Simulation summary

formula	symmetry	system	lab value	theory	average volume per atom [Å³/atom]
CuBr-IV	-	-	CuBr (F-43m): volume 23.09 Å³/atom (diffraction)	PBE+D3(BJ)	21.0
ScSbSe₂Te	R3m	-	-	PBE+D3(BJ)	26.3
ordered Ge₀.₇₅Si₀.₂₅	Cm	(001) in-plane biaxial strain of -1.5%	-	GFN1-xTB (tight binding)	23.3
diopside (CaMgSi2O6)	C2/c	-1% biaxial strain in the (001) plane	unstrained CaMgSi2O6 (C2/c): volume 10.97 Å³/atom (diffraction)	GGA-PBEsol	10.8
Rb2TlBiCl6	Fm-3m	-	-	GGA-PBEsol	35.8
Ge₅C	P-62m	(0001) in-plane biaxial strain of +2%	-	PET-MAD-S 1.6 (machine-learned potential)	19.3
CSi₅	P3m1	-	-	GFN1-xTB (tight binding)	18.3
ordered Hf₀.₅Zr₀.₅O₂	P-4m2	at 12 GPa	-	AM05	10.4
Hf₂TiCN₂	I4mm	(001) in-plane biaxial strain of -0.5%	-	MACE-MPA-0 (machine-learned potential)	11.2
ZrZnP	P-62m	[0001] axis strained uniaxially by +2.4%	-	GGA-PBE	16.3
ordered SrZr₀.₅Ti₀.₅O₃	I4/m	-	-	GGA-PBEsol	12.8
SmTiFe₁₁C	Imm2	-	-	GGA-PBE	12.7
AlNbO₄	P-4m2	at 5 GPa	-	PET-OMAD-S (machine-learned potential)	9.5
TiO₂	P3₁21	[1-100] axis strained uniaxially by -0.8%	unstrained TiO2 (P42/mnm): volume 10.40 Å³/atom (diffraction)	Buckingham (force field)	21.4
PdAs2	C2/c	-	PdAs2 (Pa-3): volume 17.81 Å³/atom (diffraction)	PET-OMat-S (machine-learned potential)	20.5
PtNi₃Al₄	P4/mmm	[110] axis strained uniaxially by -1.5%	-	SevenNet-0 (machine-learned potential)	12.7
cubic perovskite CsCdF3	Pm-3m	+2.4% uniaxial strain along [001]	-	CHGNet 0.3.0+D3(BJ) (machine-learned potential)	18.7
Gd₃Ni₃Zn	Cmcm	-	-	PBE+U	19.6
GeSi₂C₃	P6₃mc	(11-20) in-plane biaxial strain of -1.6%	-	GGA-PBE	10.8
IrCu	Cmmm	-	-	GGA-PBEsol	13.2
AgAlPt3O8	R3m	-	-	GGA-PBEsol	11.7
ordered SnS₁.₅Se₀.₅	P3m1	(0001) in-plane biaxial strain of -1%	-	PET-MAD-S 1.6+D3(BJ) (machine-learned potential)	23.5
B3 MgO	-	-	MgO (Fm-3m): volume 9.34 Å³/atom (diffraction)	GGA-PBEsol	11.9
YSc4GaN6	P4mm	at 3 GPa	-	GGA-PBEsol	11.4
ordered WSe₁.₂₅Te₀.₇₅	P3m1	(0001) in-plane biaxial strain of -0.75%	-	PBE+D3(BJ)	21.2
ordered Mo₀.₇₅W₀.₂₅Se₂	Imm2	(010) in-plane biaxial strain of +1.2%	-	PBE+D3(BJ)	20.2
perovskite-type RbNbO₃	Amm2	-	volume 13.63 Å³/atom (300 K, diffraction)	GGA-PBEsol	13.4
Cu₂CdTiTe₄	I-42m	-	-	GGA-PBEsol	28.7
zinc blende GaSb	F-43m	(001) in-plane biaxial strain of +2%	-	GGA-PBEsol	29.1
Ba2TiPbO6	Amm2	-	-	SevenNet-l3i5 (machine-learned potential)	15.3
IrNiSi	F-43m	-	-	LDA	13.5
SnSiC2	P63mc	-1.5% uniaxial strain along [0001]	-	PET-OMat-S (machine-learned potential)	13.2